Calculated properties

Task: estimate the r2SCAN+D3(BJ)-ATM result for K2Na2MgZn3P4 in Fmm2 (+3% uniaxial strain along [100]).
Answer: calculated Eg^dir 1.259 eV

Task: estimate the HSE06 result for Li4Ba2Ca2Sb3As in Cm.
Answer: V/N 27 Å³ per atom

Q: What does r2SCAN give for K2Li4LaAcAs4 in C2/m?
A: The calculated E_gap is 1.3 eV.

Q: What does PBEsol give for Na3TaSe4 in I-42m?
A: The reciprocal of the direction-averaged inverse hole effective mass is 1.710 m_0, the G_VRH is 3.74 GPa, the VRH-averaged elastic modulus E is 10.56 GPa, the elastic tensor component C11 is 26.84 GPa, the elastic tensor component C12 is 17.49 GPa and the elastic tensor component C13 is 17.49 GPa.

Task: estimate the vdW-DF result for delta-AuSn (-2.4% biaxial strain in the (0001) plane).
Answer: V/N 26 Å³ per atom
Measurements on unstrained AuSn (P63/mmc) find a volume of 22.35 Å³/atom (diffraction).

Task: estimate the rVV10 result for MoPt2Se4Te2 in C2/m.
Answer: heat of formation -0.2 eV/atom

Task: estimate the r2SCAN+D3(BJ) result for PtSeTe in P-3m1 (-0.75% uniaxial strain along [1-100]).
Answer: lowest ω_opt(Γ) (< 0 if imaginary) 35.93 1/cm

Task: estimate the HSE06 result for Pb2HfZrO6 in P1.
Answer: calculated E_gap 3.7 eV